| compound | symmetry | case | measured | method | remark | result |
|---|---|---|---|---|---|---|
| ilmenite cadmium metastannate(0001) | R-3, no. 148 | t_film = 10.0 Å | - | vdW-DF2 | - | electron affinity 5.01 eV |
| L10 PdPt | P4/mmm | (101) surface, 6.7 Å film | - | DFT-LDA | - | density of states within about 0.2 eV of the Fermi level 2.158 states/eV per atom |
| monoclinic MoReS4 | Pm, no. 6 | free-standing 2D crystal, thickness 1 layer | - | PBE+D3(BJ) | - | energy of formation -0.60 eV/atom |
| hexagonal SnSSe | P6_3mc, no. 186 | free-standing 2D crystal, 2-layer | - | LDA+SOC | doubtful | ionization energy 6.38 eV |
| Ta | Im-3m | neutral O interstitial, 32-atom cell, from the pure elements | - | AM05 | doubtful: it includes the strain energy of another functional's geometry | defect formation energy -3.96 eV |
| rhombohedral Sn3GeO8 | R-3, no. 148 | neutral tin vacancy, 24-site supercell | - | DFT (PBEsol) | - | net spin moment of the cell 3.999 μB; largest spin moment on one atom 0.493 μB |
| AlGa5Se6 | - | free-standing 2D crystal | - | LAK | doubtful: it includes the strain energy of another functional's geometry | energy of formation -0.70 eV/atom |
| Ni | Fm-3m | (111) surface, 6.0 Å film | - | DFT (PBEsol) | - | density of states within about 0.2 eV of the Fermi level 1.859 states/eV per atom; spin polarisation near the Fermi level -83.07 %; largest spin moment on one atom 0.742 μB |
| SnSi2CGe2 | P3m1 | (11-20) surface, 3.8 Å film | - | DFT (r2SCAN) | - | surface energy 0.97 J/m2 |
| fluorite strontium fluoride(110) | - | t_film = 8.0 Å | SrF2 (Fm-3m): ionisation energy 10.96 eV (printed as work function, counted from valence band top) | DFT-LDA | - | ionization energy 6.89 eV |
| Cr3GeN | P-421m | (100) surface, 5.3 Å film | - | DFT (PBE) | doubtful | mean distance to the nearest neighbour 1.988 Å; distance between the film's outermost nuclei 4.041 Å; shortest distance between two atoms 1.806 Å |
| tetragonal NiFe(110) | P4mm, no. 99 | t_film = 3.5 Å | - | MACE-MPA-0 (machine-learned potential) | - | surface energy 2.12 J/m2 |
| cubic GdPt3(111) | Pm-3m, no. 221 | t_film = 11.8 Å | - | rev-vdW-DF2+U | - | work function 4.53 eV |
| ThGeSe | I4/mmm | - | - | PET-OMat-S (machine-learned potential) | - | energy of formation -1.30 eV/atom |
| orthorhombic InAlAsSb | Pmm2, no. 25 | neutral antisite antimony on the aluminum sublattice, 32-atom cell, chemical potentials of the pure elements | - | PBEsol+D3 | doubtful: it includes the strain energy of another functional's geometry | defect formation energy 1.42 eV |
| tetragonal Sr4HfZrTi2O12 | I4/mmm, no. 139 | - | - | MACE-MPA-0 (machine-learned potential) | - | energy of formation -3.35 eV/atom |
| Zr4N4Cl3Br | - | neutral chlorine vacancy (site 1 of 2) in a sheet, 36-atom cell, chemical potentials of the pure elements | - | r2SCAN+D3(BJ) | doubtful: it includes the strain energy of another functional's geometry | defect formation energy 4.57 eV |
| Hf2TiSnS8 | - | sheet | - | HSEsol | - | electron affinity 5.49 eV |
| rhombohedral Cd3Zn2S3Se2(11-20) | R3m, no. 160 | t_film = 6.1 Å | - | AM05 | doubtful: it includes the strain energy of another functional's geometry | surface energy 0.39 J/m2 |
| Hf2SSeTe2 | P3m1 | - | - | PBE+D3(BJ) | - | lattice constant a 3.760 Å; lattice constant c 25.20 Å |
| orthorhombic Ru5Si3(100) | Pbam, no. 55 | t_film = 5.2 Å | - | BLYP | - | work function 3.89 eV |
| orthorhombic GaAlPSb | I2_12_12_1, no. 24 | tin dopant on a gallium site, 1-in-8 replacement | - | DFT (PBE) | - | lattice constant a 5.911 Å; lattice constant b 5.906 Å; lattice constant c 11.75 Å; mean distance from the doped site to its 4 nearest neighbours 2.729 Å; change in volume per atom 1.883 % |
| rhombohedral lanthanum gallate(11-20) | R-3c, no. 167 | t_film = 11.2 Å | - | revPBE+D3(BJ) | - | electron affinity 3.43 eV |
| trigonal MgHgO2(11-20) | P3m1, no. 156 | t_film = 10.1 Å | - | MACE-MPA-0+D3(BJ) (machine-learned potential) | - | surface energy 0.59 J/m2 |
| cubic ZrPtGe(110) | F-43m, no. 216 | t_film = 6.5 Å | - | DFT (r2SCAN) | doubtful: it includes the strain energy of another functional's geometry | surface energy 2.08 J/m2 |
| tetragonal TiIn(110) | P4/mmm, no. 123 | t_film = 10.5 Å | - | PET-OMAD-S (machine-learned potential) | - | surface energy 1.33 J/m2 |
| orthorhombic Ta2AsP | Imm2, no. 44 | - | - | DFT (PBE) | - | lattice constant a 3.381 Å; lattice constant b 3.421 Å; lattice constant c 11.60 Å; density 11.58 g/cm³; mean distance to the nearest neighbour 2.561 Å; shortest distance between two atoms 2.532 Å |
| orthorhombic strontium disilicide | Pnma, no. 62 | neutral strontium vacancy (9-fold site), 24-site supercell | undoped SrSi2 (P4132): band gap 0.04 eV (infrared optical conductivity) | DFT (PBEsol) | doubtful: the moment doesn't fit the electron count, so bands are partly filled on this k-mesh | calculated widest gap near the Fermi level 0.339 eV; calculated gap between filled and empty levels 0.000 eV |
| HfOS | P213 | (001) surface, 11.3 Å film | - | PBE0@PBE | - | electron affinity 2.17 eV |
| SrBaNb2O6 | Fm-3m | neutral Nb vacancy, 30-atom cell, from the pure elements | - | SevenNet-l3i5 (machine-learned potential) | doubtful | defect formation energy 2.45 eV |
| ilmenite-type MgSnO3 | R-3 | - | MgSnO3 (phase not stated): optical gap 3.38 eV (film, direct allowed, spray-deposited from 1:1 Mg:Sn solution, annealed at 500 C, Tauc plot) | DFT-LDA | - | calculated band gap 2.89 eV |
| orthorhombic RbYCdAs2 | Cmc2_1, no. 36 | - | - | PBE0@PBE | - | calculated band gap 2.04 eV |